PBE0 predicts that Ge3Si in P-4m2 (biaxial ε∥ = -3%, (001) plane) has a calculated VBM–CBM gap of 1.26 eV.
LDA predicts that RuMoNbTi in F-43m has a calculated VBM–CBM gap of 0.00 eV.
optB88-vdW gives AlGa2N3 in I-4m2 a calculated VBM–CBM gap of 2.32 eV. In experiments on AlGa2N3 (alloy, P63mc), the band gap is 4.09 eV (film, photoluminescence peak).
GFN1-xTB (tight binding) predicts that platinum monosulfide in P4_2/mmc (remark: doubtful: it relaxed to a cell whose proportions differ from the given one's by over 8%) has a calculated VBM–CBM gap of 0.00 eV. When it is measured, the optical gap is 0.8 eV (300 K, direct).
HSE06@PBE predicts that ZnBeS2 in R3m (uniaxial strain ε = +0.5% along [0001]) has a calculated VBM–CBM gap of 3.89 eV.
B3LYP predicts that 2H-SnS2 in P-3m1 (-1% biaxial strain in the (0001) plane) has a calculated VBM–CBM gap of 2.55 eV. When unstrained SnS2 (2H polytype, hexagonal layered, P-3m1) is measured, the band gap is 2.48 eV (single crystal, 0 K, FTIR optical absorption).
r2SCAN+rVV10 gives orthorhombic SiS2 in Ibam (+1.2% uniaxial strain along [100]) a calculated VBM–CBM gap of 3.13 eV.
HSE06 predicts that NaNS3 in R-3c has a calculated VBM–CBM gap of 0.00 eV.
LAK gives B3 beryllium telluride a calculated VBM–CBM gap of 2.62 eV. Experiment gives BeTe (F-43m) a band gap of 2.8 eV (indirect).
PBE predicts that Ti3Pt in Pm-3n has a calculated VBM–CBM gap of 0.00 eV. In the lab, Ti3Pt (Pm-3n) shows a band gap of 0 eV (A15, a metal, no gap).
PBEsol gives EuGe2-type CaSi2 in P-3m1 a calculated VBM–CBM gap of 0.00 eV. Measurements on CaSi2 (Cc type, tetragonal) find a band gap of 0 eV (a metal, no gap).
HSE06+D3(BJ) gives rutile SnO2 in P42/mnm a calculated VBM–CBM gap of 2.76 eV. As measured, it has a band gap of 3.5 eV (approximate).
PBE0@PBE predicts that zinc(II) selenide has a calculated VBM–CBM gap of 3.09 eV. Experiment gives it a band gap of 2.7 eV (zincblende, 298 K).
revPBE predicts that A15 IrNb3 has a calculated VBM–CBM gap of 0.00 eV. As measured, it has a band gap of 0 eV (A15, a metal, no gap).
PBE predicts that rutile GeO2 in P42/mnm (+1.5% biaxial strain in the (001) plane, other dimensions held) has a calculated VBM–CBM gap of 1.33 eV. Experimentally, unstrained GeO2 (rutile, P42/mnm) has a band gap of 4.6 eV (single crystal, spectroscopic ellipsometry).
r2SCAN predicts that rock-salt calcium sulphide (biaxial ε∥ = +0.8%, (111) plane) has a calculated VBM–CBM gap of 2.79 eV. In the lab, unstrained CaS (Fm-3m) shows a band gap of 4.5 eV.